Calculated properties

## rhombohedral ordered Hg₀.₂Cd₀.₈S₀.₂Se₀.₈ [R3m]
r²SCAN results
orientationally averaged effective hole mass (harmonic average): 0.179 m_0

## trigonal LiNaHgF₆ [P312]
r²SCAN results
theoretical density: 5.050 g/cm3
average distance from each atom to its closest neighbor: 2.106 angstrom
lattice constant a: 5.501 angstrom
cell parameter along the c axis: 4.322 angstrom
mean distance d_avg of the 6 nearest atoms from the Li site: 2.092 angstrom

## YLuTa2O8 [C2]
GGA-PBEsol results
static dielectric constant: 19.7

## KH2I [Pmmn]
r²SCAN+D3(BJ) results
remark: doubtful
cell volume per atom: 27.9 Å³/atom

## rhombohedral Sr₃W₂O₉ [R3̄m]
r²SCAN+D3(BJ) results
remark: doubtful: it includes the strain energy of another functional's geometry
ΔEf: -2.96 eV atom⁻¹

## tetragonal TaNbCu₃In₃ [P4mm]
MS-PBEl results
density of states within about 0.2 eV of the Fermi energy: 0.491 states/eV per atom

## rhombohedral SnZn₄Se₄Te [R3m]
N12 results
remark: doubtful: it includes the strain energy of another functional's geometry
ΔEf: -0.36 eV atom⁻¹

## PtTe2 [Fd-3m]
PET-OMAD-S+D3(BJ) (machine-learned potential) results
cell volume per atom: 25.1 Å³/atom
experimental value: PtTe2 (P-3m1): volume 24.43 Å³/atom (diffraction)

## trigonal ordered WTiS₃.₅Se₀.₅ [P3m1], +1.5% biaxial strain parallel to (0001)
optB86b-vdW results
density of states within about 0.4 eV of the Fermi energy: 0.304 states/eV per atom

## rhombohedral ordered Zn₀.₅Cd₀.₅CN₂ [R3̄m], superlattice period 1 + 1
GGA-PBEsol results
mean clamped-ion dielectric constant: 4.766
direction-averaged n(0): 2.183
Δn (ne − no): 0.798

## orthorhombic Ti₃Mo [Cmmm]
EAM (force field) results
cell volume per atom: 17.1 Å³/atom

## tetragonal ZrAuGe₂ [P4/nmm]
BLYP results
density of states within about 0.2 eV of the Fermi energy: 0.488 states/eV per atom

## In3NP2 [Imm2]
LDA results
ΔEf: -0.13 eV atom⁻¹

## orthorhombic ordered Zn₀.₂₅Hg₀.₇₅Se [Amm2]
HSE results
cell volume per atom: 27.7 Å³/atom

## orthorhombic PbZnS₂ [Pmn2₁], external pressure of 2 GPa
r²SCAN+rVV10 results
lowest optical-branch frequency at the BZ center (negative for an imaginary mode): 15.59 cm⁻¹

## hexagonal LiIr [P6̄m2]
vdW-DF results
remark: doubtful
average vF: 4.679 10⁵ m/s